[r²SCAN] NaBe4TaO7 in P63mc: bulk modulus = 207 GPa
[r²SCAN] ZrMnSi in P4/nmm: bulk modulus = 129 GPa
[HSE06] Ag2HgSiO4 in Fmm2: net moment = 0.00 μB/atom
[r²SCAN] perovskite praseodymium cobaltite in Pnma: volume = 10.9 Å³/atom; vs experiment: volume 10.89 Å³/atom (diffraction)
[r²SCAN] LaPd3Al2 in P6/mmm: volume = 18.3 Å³/atom
[r²SCAN] LuCuThS4 in P4122: density = 5.98 g/cm³, energy above competing phases = 116 meV/atom, cohesive energy = 5.49 eV/atom
[r²SCAN] Mn2Fe3Si3 in Cmcm: shear modulus = 92 GPa, Young's modulus = 232 GPa
[the study of adsorption in HSE06+D4 (starting from r2SCAN's structures)] HfSiO4 in I41/amd, (100) surface, slab: large: adsorption energy of OH by HSE06+D4 = 2.09 eV